Calculated properties

* TiPd3Zn2 (space group P4/mmm, No. 123): HSE06 hybrid DFT calculated energy band gap 0.00 eV
* HfTi4N4 (space group I4/m, No. 87): r2SCAN meta-GGA a-axis lattice constant 6.835 Å, c lattice constant 4.220 Å, calculated density 7.176 g cm⁻³, mean NN distance 2.072 Å, shortest interatomic contact 2.056 Å
* MnFeCoNi(1 0 0) slab (space group I-4m2, No. 119), 3.5 Å thick: PBEsol+DMFT maximum dynamically screened moment of a d shell in the paramagnetic state 3.905 μ_B, highest instantaneous on-site magnetic moment of the d electrons 3.989 μ_B
* MnCu2Zn6 (space group C2/m), (010) surface, 3.8 Å film: PET-OMat-S (machine-learned potential) (remark: not the ground state) surface formation energy 1.09 J/m^2
* LaYBiTe (space group R3m), Se substituting for Te, 1 in 7: r2SCAN meta-GGA a-axis lattice constant 4.518 Å, c lattice constant 22.09 Å, doped-site bond distance d_avg, averaged over the 6 nearest neighbours 3.084 Å, volume change per atom -1.275 %
* Hf2Nb2CN3 (space group P2/m, No. 10), neutral B interstitial defect, cell size N_atoms = 32: TM density of states within about 0.4 eV of the Fermi energy 0.318 states/eV per atom
* In4Al3P7 (space group R3m, No. 160), neutral In vacancy defect (site 4 of 4), cell size N_atoms = 42: DFT-LDA (remark: doubtful) total spin magnetic moment of the cell 0.999 μ_B
* Sc2RuAl3 (space group P63/mmc), (10-10) surface, 4.6 Å film: r²SCAN+SOC (remark: doubtful: it includes the strain energy of another functional's geometry) surface formation energy 1.49 J/m^2
* CrAg8 (space group I4/mmm, No. 139), neutral Ag vacancy defect (next to 11 Ag and 1 Cr), cell size N_atoms = 27: PBEsol+DMFT maximum dynamically screened moment of a d shell in the paramagnetic state 4.656 μ_B, highest instantaneous on-site magnetic moment of the d electrons 4.695 μ_B
* Hf3WAl8 (space group R3m, No. 160): r2SCAN meta-GGA a-axis lattice constant 5.179 Å, c lattice constant 25.41 Å
* zinc-blende ZnSe (space group F-43m, No. 216), substitutional Ag impurity at the Zn site, 1 out of 16: r2SCAN meta-GGA energy of substitution 2.19 eV
* ordered Cd0.8Zn0.2S0.8Te0.2(1 0 0) slab (space group Imm2, No. 44), 8.3 Å thick: r2SCAN meta-GGA ionisation energy 5.35 eV
* RbGeVCl6 (space group P312, No. 149), neutral He interstitial defect, 27 atoms per supercell, pure elements as reference: DFT-LDA (remark: doubtful: it includes the strain energy of another functional's geometry) E_form -0.02 eV
* Y2Pd2In (space group P4/mbm, No. 127), substitutional Ni impurity at the Pd site, 1 out of 12: optPBE-vdW (remark: doubtful: it includes the strain energy of another functional's geometry) energy of substitution 0.90 eV
* La4Bi2AsN2(0 1 0) slab (space group C2/m, No. 12), 4.2 Å thick: r²SCAN+SOC E_vac − EF 2.27 eV
* SrMg3Hf2Zr2Sb8 (space group C2/m): GGA-PBEsol (remark: doubtful) density of states within about 0.4 eV of the Fermi energy 0.378 states/eV per atom
* VMnRuCo(1 1 0) slab (space group F-43m, No. 216), 4.1 Å thick: DFT-LDA (remark: doubtful: it includes the strain energy of another functional's geometry) surface formation energy 3.02 J/m^2
* InGeO3 (space group P-31m, No. 162): GGA-PBEsol elastic tensor component C13 67.57 GPa, elastic tensor component C33 138.8 GPa, elastic tensor component C44 30.22 GPa, Poisson's ratio (Hill) 0.322, longitudinal wave velocity of the polycrystalline aggregate 5.564 km s⁻¹, isotropic aggregate VS 2.851 km s⁻¹
* K2AgCoH6 (space group P-3m1): GGA-PBEsol calculated minimum direct band gap 1.835 eV
* ordered Ba0.5Ca0.5ZnSn(11-20) slab (space group P-3m1, No. 164), 9.3 Å thick: optPBE-vdW density of states within about 0.2 eV of the Fermi energy 0.186 states/eV per atom
* Ag3Al(11-20) slab (space group P-6m2, No. 187), 4.3 Å thick: PET-OMat-S (machine-learned potential) surface formation energy 0.93 J/m^2
* La2PdPtPAsO2 (space group Pmm2, No. 25): r2SCAN meta-GGA calculated energy band gap 0.00 eV
* Zr3Co2In3 (space group P31m): DFT-LDA density of states within about 0.4 eV of the Fermi energy 0.632 states/eV per atom
* HfTiMoNi(1 1 0) slab (space group P4mm, No. 99), 9.0 Å thick: GGA-PBEsol E_vac − EF 4.28 eV
* famatinite-type Cu3SbSe4, substitutional As impurity at the Sb site, 1 out of 4: GGA-PBEsol energy of substitution 0.27 eV
* WPt6Cu (space group P4/mmm, No. 123), substitutional Ga impurity at the Pt site (next to 4 Cu and 8 Pt), 1 out of 24: HSE06 hybrid DFT density of states within about 0.4 eV of the Fermi energy 0.359 states/eV per atom
* L21 TiCo2Al: GGA-PBEsol density of states within about 0.4 eV of the Fermi energy 0.578 states/eV per atom, near-EF spin polarization 38.18 %, largest single-site spin moment (m_max) 0.573 μ_B; vs observed: ordered moment = 0.35 μB (for Co)
* Ni9Ge2As (space group P4/mmm), In substituting for Ge, 1 in 8: HSEsol (remark: doubtful: the average over energy may be far from the value at the Fermi level itself, and can even change the other way) density of states within about 0.4 eV of the Fermi energy 0.301 states/eV per atom
* MgZn7SeTe7 (space group Cm), neutral Te interstitial, 32-atom cell, from the pure elements: r²SCAN+rVV10+SOC (remark: doubtful: it includes the strain energy of another functional's geometry) E_form 2.54 eV
* Zr2VCN2(0 1 0) slab (space group Imm2, No. 44), 9.0 Å thick: AM05 density of states within about 0.2 eV of the Fermi energy 0.379 states/eV per atom
* KCuH2 (space group I-42d, No. 122): AM05 cell volume per atom 13.4 Å³/atom
* Fe2Pd3Pt3 (space group Fmmm, No. 69): r2SCAN meta-GGA (remark: not the ground state) density of states within about 0.4 eV of the Fermi energy 0.731 states/eV per atom, near-EF spin polarization -36.85 %, largest single-site spin moment (m_max) 3.572 μ_B, local orbital moment on the most magnetic species 0.071 μ_B, mixing enthalpy with respect to Pm-3m FePd3 and Pm-3m FePt3 -14.65 meV atom⁻¹